According to r2SCAN+D4, SbNS2F6 (C2/m, No. 12) has a calculated energy gap of 2.4 eV. According to HSE06, TlClO3 (R3m, No. 160) has a calculated energy gap of 5.5 eV. At the r2SCAN0 level, KCaF3 (R3c) shows a calculated energy gap of 10.1 eV. Measurements on KCaF3 (Pnma) find a band gap of 10.86 eV. According to r2SCANh, BaBiO2F (P4/nmm, No. 129) has a calculated energy gap of 1.8 eV. According to r2SCAN, Mg3Cu2Si (P-3m1, No. 164) has a calculated energy gap of 0.0 eV. According to r2SCAN, LaCoO3 (P-1, No. 2) has a calculated energy gap of 0.5 eV. Experimentally, LaCoO3 (perovskite, R-3c) has a band gap of 0.8 eV (approximate value). According to r2SCAN+rVV10, TlPbF3 (Pnma, No. 62) has a calculated energy gap of 3.9 eV. According to r2SCAN, Ca2PN3 (Cmc21) has a calculated energy gap of 2.7 eV. At the r2SCAN+U level, La2MnAlO6 (C2/m, No. 12) shows a calculated energy gap of 1.9 eV. At the DD-RSH-CAM level, antifluorite Li2S shows a calculated energy gap of 5.5 eV. According to HSE06, Ta3SBr7 (Cm, No. 8) has a calculated energy gap of 1.6 eV. At the HSE06 level, rock-salt PrN (Fm-3m) (remark: 4f levels left out) shows a calculated energy gap of 0.5 eV. When it is measured, the smallest direct gap is 1.03 eV (optical absorption edge). At the DD-r2SCANH with spin-orbit coupling level, Rb2KSc(BO3)2 (P-3m1, No. 164) shows a calculated energy gap of 6.8 eV. According to r2SCANh, NaAc3SnS7 (P63, No. 173) has a calculated energy gap of 3.3 eV. At the DD-r2SCANH level, zabuyelite (Li2CO3) (C2/c, No. 15) shows a calculated energy gap of 10.3 eV. Experimentally, it has an optical gap of 7.5 eV (roughly, between 7.1 and 7.6 eV by the onset's assumed shape, at 295 K, by reflection electron energy loss spectroscopy). At the HSE06 level, HgPdF4 (I4/mcm, No. 140) shows a calculated energy gap of 2.3 eV. At the HSE06 level, RbBiClF6 (Cm, No. 8) shows a calculated energy gap of 2.9 eV. According to r2SCAN, EuHf(BO3)2 (R-3) has a calculated energy gap of 1.2 eV. At the r2SCAN+rVV10 level, K2Fe3CuAs4 (Ima2) shows a calculated energy gap of 0.0 eV. According to r2SCAN, Na3OCl (R-3, No. 148) has a calculated energy gap of 2.1 eV. According to HSE06, Cs2AuSbCl6 (Fm-3m) has a calculated energy gap of 0.9 eV. At the r2SCAN+rVV10 level, AgCoF6 (P-1, No. 2) shows a calculated energy gap of 0.5 eV. According to r2SCAN, AlB3O6 (P63mc) has a calculated energy gap of 8.2 eV. At the PBE0 level, NaPbLuF6 (P3, No. 143) shows a calculated energy gap of 7.0 eV.